Simulation summary

When tetragonal zircon BiVO₄ (I4₁/amd, no. 141) is calculated with revPBE+D3, the bulk elastic modulus is 116 GPa. In the lab, BiVO4 (C2/c) shows a bulk modulus of 150 GPa.

We ran HSE06, corrected for spin-orbit coupling on ZrW2O8 (P213) and found that its computed band gap is 5.2 eV. Measurements on it find a band gap of 4.0 eV.

We ran r2SCAN+U on Ba2Cu3O4Cl2 (I4/mmm) and found that its magnetic moment per atom is 0.1 Bohr magnetons per atom.

When C15 ScCo₂ is calculated with DFT-LDA, the E_form is -0.4 eV per atom. Measurements on ScCo2 (Fd-3m) find a formation enthalpy of -97.49 kJ/mol (powder, direct synthesis calorimetry).

When PbVO₂(SeO₃)F (Pbca, no. 61) is calculated with r2SCAN0, the computed smallest direct band-gap energy Eg,dir is 5.16 eV.

We ran revPBE on orthorhombic SnS (Pnma, no. 62) and found that its volume is 27 Å³ per atom. In experiments on it, the volume is 24.31 Å³/atom (diffraction).

When foordite (SnNb₂O₆) is calculated with DFT-LDA, the cell length a is 16.947 angstrom, the unit cell dimension b is 4.835 angstrom, the c-axis length is 5.494 angstrom and the ∠(a, c) is 91.02 degrees. In the lab, SnNb2O6 (C2/c) shows a = 17.12 Å (film, 20 nm, X-ray diffraction, on the paper's own axes).

When Fe₃Al₂Si₃O₁₂ (Ia3̄d, no. 230) is calculated with B3LYP, the elastic stiffness constant C33 is 288 GPa, the elastic stiffness constant C44 is 85.0 GPa and the elastic stiffness constant C66 is 85.0 GPa. In the lab, Fe3Al2Si3O12 (Ia-3d) shows a C44 of 94.4 GPa (almandine garnet, single crystal, 293 K, natural garnet).